Simulation summary

With DFT (LDA), we obtain for Bi1 Sc4 Se1 Te2 (I4/mmm, No. 139) (remark: doubtful: it includes the strain energy of another functional's geometry) a heat of formation of -1.17 eV atom⁻¹. In the lab, Co2MnGa (Fm-3m) shows an ordered moment of 3 μB (L21, for Mn). Calculations on Heusler Co2MnGa (Fm-3m) with DFT-PBEsol yield a DOS near E<sub>F</sub> (about ±0.2 eV) of 0.567 states/eV per atom, an avg. Fermi velocity v<sub>F</sub> of 1.995 10⁵ m/s, a degree of spin polarisation around E<sub>F</sub> of 74.31 % and a maximum spin magnetic moment on a single atom of 2.573 Bohr magnetons. With r²SCAN+rVV10, we obtain for a two-dimensional crystal of Mn1 Pd1 Te2 (R3m, No. 160) (thickness 1 layer) a heat of formation of -0.28 eV atom⁻¹. With r²SCAN+SOC, we obtain for the (100) face of Nb6 Pt1 V1 (I4/mmm, No. 139) (9.1 Å thick film) a DOS near E<sub>F</sub> (about ±0.2 eV) of 0.962 states/eV per atom. Calculations on Mn1 Ta1 Te2 (P2<sub>1</sub>/c, No. 14) with r²SCAN+D3(BJ) yield a DOS near E<sub>F</sub> (about ±0.4 eV) of 0.624 states/eV per atom, a G<sub>H</sub> of 22.70 GPa, a Hill-averaged Young's modulus of 59.13 GPa and an isotropic Poisson ratio (VRH) of 0.302. As measured, Mn3Pt (Pm-3m) has an ordered moment of 3 μB (for Mn, give or take 0.3, at 77 K, by neutron diffraction, on a powder). Calculations on Mn3Pt (Pm-3m) with OFR2 yield a DOS near E<sub>F</sub> (about ±0.4 eV) of 1.120 states/eV per atom, a degree of spin polarisation around E<sub>F</sub> of 13.15 % and a maximum spin magnetic moment on a single atom of 0.885 Bohr magnetons. With mBEEF, we obtain for Nb substituting for V in VWMoMn (F-43m) (1 in 8) (remark: doubtful: it includes the strain energy of another functional's geometry) a substitution energy E<sub>sub</sub> of 0.30 eV. With PBEsol+DMFT, we obtain for Co5 Ga1 (C2/m, No. 12) a largest lasting magnetic moment of any d shell in the paramagnetic regime of 0.813 Bohr magnetons, a largest instantaneous d-shell moment m<sub>inst</sub> of 1.617 Bohr magnetons and an effective mass enhancement of 2.334. Calculations on the (100) face of Cu2 Ni1 Ti1 (P4/nmm, No. 129) (9.2 Å thick film) with DFT-HSE06 yield an E<sub>vac</sub> − E<sub>F</sub> of 3.98 eV. With DFT-PBEsol, we obtain for the (100) face of Ba1 Pt1 Si3 (I4mm, No. 107) (6.6 Å thick film) a DOS near E<sub>F</sub> (about ±0.2 eV) of 0.527 states/eV per atom. Calculations on Bi1 O6 Pb1 Sc1 Sr1 (R3, No. 146) with SevenNet-l3i5+D3(BJ) (machine-learned potential) yield a heat of formation of -2.12 eV atom⁻¹. With r²SCAN+SOC, we obtain for the (010) surface of RbKN4 (C2/m) (8.9 Å film) a DOS near E<sub>F</sub> (about ±0.2 eV) of 0.715 states/eV per atom. Calculations on At7 Cd4 Cl1 (P1, No. 1) with DFT-r2SCAN yield a compression modulus of 7 GPa. Calculations on a neutral Ti vacancy (next to 6 Se) in Hf3Ti2S2Se8 (P3m1) (45-atom cell, from the pure elements) with r²SCAN+D3(BJ) yield a formation energy E<sub>f</sub> of 5.30 eV. Calculations on SrSnSe2 (Cm) with DFT-r2SCAN yield a cell volume per atom of 30.0 Å3/atom. Calculations on Ag1 Sr3 (R-3c, No. 167) with SG4 yield a DOS near E<sub>F</sub> (about ±0.4 eV) of 0.917 states/eV per atom. Calculations on a neutral hafnium-site vacancy in Ba2 Hf1 Se4 (P2<sub>1</sub>/m, No. 11) (28-atom supercell, referenced to the pure elements) with DFT-r2SCAN yield a formation energy E<sub>f</sub> of 6.01 eV. With DFT-PBEsol, we obtain for the (100) surface of AgCuIn2S4 (I-42m) (8.5 Å film) a CBM depth below vacuum of 5.33 eV. Calculations on the (11-20) surface of TiVN (P3m1) (7.2 Å film) with EV93 yield a magnetic moment per atom of 0.16 μ_B/atom. With DFT-HSE06, we obtain for a neutral hydrogen interstitial defect in Fe1 Mn2 Ni8 Pd1 (Amm2, No. 38) (24-atom supercell, referenced to the pure elements) (remark: doubtful: it includes the strain energy of another functional's geometry) a formation energy E<sub>f</sub> of 0.13 eV. With DFT-PBEsol, we obtain for the (100) face of Ge2 Pd2 Th1 (I4/mmm, No. 139) (6.4 Å thick film) a surface energy σ of 1.64 J m-2. As measured, CuScO2 (R-3m) has an optical gap of 3.88 eV (3-layer polytype, powder, UV-vis absorption spectra). With DFT-HSE06, we obtain for delafossite copper scandium oxide (R-3m, No. 166) a calculated electronic band gap of 3.63 eV. With MS-B86bl, we obtain for a neutral oxygen-site vacancy (site 4 of 4) in sodium permanganate (P2<sub>1</sub>/c, No. 14) (supercell of 24 atoms) a total magnetization of the cell of 2 Bohr magnetons and a maximum spin magnetic moment on a single atom of 0.792 Bohr magnetons. With DFT-r2SCAN, we obtain for zinc substituting for cobalt in Co4 Cu1 Nb1 (F-43m, No. 216) (1 in every 16 substituted) a substitution energy E<sub>sub</sub> of 0.08 eV.